Simulation summary

| Formula | Symmetry | System | Functional | Result | lab value |
|---|---|---|---|---|---|
| BN | Fmm2, #42 | at 4 GPa | LDA | computed E_g^dir 4.427 eV | BN (hexagonal (h-BN), P63/mmc): smallest direct gap 6.4 eV (film, 300 K, photocurrent spectroscopy) |
| ZnTe | F-43m | - | PBEsol | electron effective mass 0.08 m_0 | electron mass 0.12 m_e (weighted average over directions) |